Computed values

double perovskite barium nickel tungstate
functional: HSE
calculated band gap: 4.5 eV
experiment: band gap = 3.2 eV (powder, UV-visible diffuse reflectance)

Fe<sub>2</sub>CoPt<sub>5</sub> (P4/mmm), (112) facet, slab: large
functional: r²SCAN
H adsorption energy (r2SCAN): -0.47 eV
ΔE<sub>ads</sub>(OOH) at the r²SCAN level: 3.511 eV
r2SCAN adsorption energy of H relative to that of OOH: -3.98 eV

Hf<sub>3</sub>Ta<sub>2</sub>Ge<sub>3</sub> (P6<sub>3</sub>/mcm), (0001) facet
functional: GGA-PBEsol
work function: 3.8 eV

Co<sub>7</sub>Ge<sub>8</sub>WTe<sub>8</sub> (P1)
functional: r²SCAN
volumetric mass density: 8.29 g/cm^3
formation energy ΔE<sub>cp</sub> relative to the most competing phases: 107 meV/atom
cohesion energy: 3.79 eV/atom

SiPN3 (Cc)
functional: r²SCAN+rVV10
mean atomic volume: 11 Å³/atom

CuCdF<sub>4</sub> (I4/mcm)
functional: r²SCAN+U
compression modulus: 104 GPa

Sc<sub>2</sub>Ti<sub>3</sub>Si<sub>4</sub> (P2<sub>1</sub>/c), (001) facet
functional: r²SCAN
work function: 3.7 eV

Ca<sub>8</sub>In<sub>3</sub> (P-1)
functional: r²SCAN
shear modulus G: 20 GPa
Young's modulus E: 48 GPa

Cu<sub>2</sub>CoO<sub>3</sub> (Pmmn)
functional: r²SCAN+U
calculated band gap: 1.8 eV
experiment: Cu2CoO3 (Pmmn): band gap = 1.34 eV (nanostructure, diffuse reflectance)

Sb<sub>3</sub>AsTe<sub>6</sub> (Cm)
functional: r²SCAN+D4
calculated isolated monolayer bandgap: 0.65 eV

GeSeS (P2<sub>1</sub>/c)
functional: r²SCAN+D4
mean atomic volume: 26 Å³/atom

Li<sub>4</sub>CrO<sub>5</sub> (C2/c)
functional: r²SCAN+rVV10
volumetric mass density: 2.86 g/cm^3
formation energy ΔE<sub>cp</sub> relative to the most competing phases: 10 meV/atom
cohesion energy: 4.55 eV/atom

GaAlAsP (R3m)
functional: TASK
TASK-calculated energy separation between the lowest direct gap and the fundamental gap: 0.12 eV

BeSnP2 (I-42d)
functional: evGW0
calculated band gap: 1.9 eV

BiTiNbO6 (P1), (012) surface
functional: r²SCAN
surface formation energy: 0.8 J/m²

Ba<sub>2</sub>Ca<sub>2</sub>As<sub>2</sub>O (I4/mmm)
functional: derived from HSE06, and from the study of doping limits (r²SCAN+rVV10, against HSE06's band edges)
energy difference between the n-type and p-type doping limits: 3.06 eV

NaBC (P6<sub>3</sub>/mmc)
functional: r²SCAN+rVV10
volumetric mass density: 2.70 g/cm^3
formation energy ΔE<sub>cp</sub> relative to the most competing phases: 12 meV/atom
cohesion energy: 5.17 eV/atom

KCuPdSe<sub>5</sub> (P2<sub>1</sub>/m), neutral point defect V<sub>Se</sub>
functional: r²SCAN
vacancy-induced change in total magnetic moment: 0.00 μB

Y3CuGeSe7 (P63)
functional: r²SCAN
volumetric mass density: 5.63 g/cm^3
formation energy ΔE<sub>cp</sub> relative to the most competing phases: 11 meV/atom
cohesion energy: 4.64 eV/atom
experiment: density = 5.773 g/cm³ (hexagonal, calculated from X-ray cell)

Ba<sub>4</sub>GeP<sub>4</sub> (P-43n)
functional: r²SCAN+rVV10
compression modulus: 45 GPa

La<sub>3</sub>AuO (Pnma), (110) facet
functional: r²SCAN
surface formation energy: 0.9 J/m²

YAP (yttrium orthoaluminate), (001) facet
functional: r²SCAN+rVV10
surface formation energy: 2.0 J/m²

LaMgHg (P-62m)
functional: r²SCAN+rVV10
volumetric mass density: 7.54 g/cm^3
formation energy ΔE<sub>cp</sub> relative to the most competing phases: -54 meV/atom
cohesion energy: 2.75 eV/atom
DOS at the Fermi level: 0.76 per eV per atom

Ti<sub>5</sub>Sn<sub>2</sub>C<sub>3</sub> (R-3m)
functional: r²SCAN
mean atomic volume: 14 Å³/atom

Mg<sub>2</sub>Ti<sub>3</sub>O<sub>8</sub> (P6<sub>3</sub>mc), point defect Ni<sub>i</sub>
functional: r²SCAN, against HSE06's band edges
depth of the donor charge transition level from the CBM: 0.76 eV
depth of the deepest CTL from the closest band edge: 1.73 eV

CuZn2InS4 (I-4)
functional: TASK
TASK-calculated energy separation between the lowest direct gap and the fundamental gap: 0.00 eV

Mg<sub>2</sub>ZnS<sub>3</sub> (Cmc2<sub>1</sub>)
functional: HSE
calculated band gap: 4.2 eV

quaternary Heusler VFeCoAl (F-43m)
functional: r²SCAN
ΔE<sub>f</sub>: -0.3 eV/atom

nickel arsenate (Cmce), (120) facet
functional: r²SCAN+U+rVV10
surface formation energy: 1.5 J/m²

KCu3Te2 (C2/m)
functional: r²SCAN
mean atomic volume: 24 Å³/atom
experiment: volume = 23.66 Å³/atom (diffraction)

strontium metaborate (Pbcn)
functional: r²SCAN
net spin moment: 0.0 Bohr magnetons per atom

Cd4SiSe6 (Cc)
functional: the study of doping limits (r²SCAN, against HSE06's band edges)
n-type Fermi-level pinning position below the conduction band edge: -0.30 eV